[GFN1-xTB (tight binding)] Ge-IV, biaxially strained by -1% in the (111) plane: V/N = 22.3 Å³/atom [expt.: unstrained Ge (Fd-3m): volume = 22.63 Å³/atom (298 K, diffraction)]
[optB88-vdW] InB2AlN4 (space group P3m1): average electron effective mass = 0.39 m0
[GGA-PBEsol] CaH2O2, sheet, +1.5% biaxial strain in its plane: valence band maximum below the vacuum level = 4.69 eV
[GGA-PBE] LiY6Ca (space group No. 187): lattice constant a = 7.216 Å, c lattice constant = 5.730 Å, ρ = 3.730 g/cm^3, mean nearest-neighbour (NN) spacing = 3.540 Å
[revPBE] rutile SnO2 (space group No. 136), +1.5% strain applied along the [001] axis: elastic strain energy = 2.210 meV atom⁻¹, σ (uniaxial, tension positive) = 3.542 GPa
[MACE-MPA-0+D3(BJ) (machine-learned potential)] ZrHf3O8 (space group No. 25), external pressure of 6 GPa (remark: without LO-TO splitting): maximum zone-center phonon frequency (no LO-TO splitting) = 714 cm-1
[GGA-PBEsol] MoWGe2Si2 (space group No. 8), biaxially strained by +2% in the (001) plane: V/N = 14.6 Å³/atom
[GGA-PBEsol] CoTiSr2O6 (space group No. 123), uniaxial [001] strain of +4.5%, laterally clamped (remark: doubtful): elastic strain energy = 16.67 meV atom⁻¹
[rev-vdW-DF2] In2B3As5 (space group Fmm2), at 0.5 GPa: lattice constant a = 5.857 Å, cell length b = 18.84 Å, c lattice constant = 6.945 Å, ρ = 5.518 g/cm^3, mean nearest-neighbour (NN) spacing = 2.136 Å, mean first-shell distance at the As site = 2.051 Å
[GGA-PBEsol] Na7AgO4 (space group No. 166): formation enthalpy = -0.91 eV atom⁻¹
[r²SCAN] MoTaSe4, nanosheet: work function Φ = 5.61 eV
[DFT-LDA] InS, sheet (remark: without LO-TO splitting): maximum zone-center phonon frequency (no LO-TO splitting) = 300 cm-1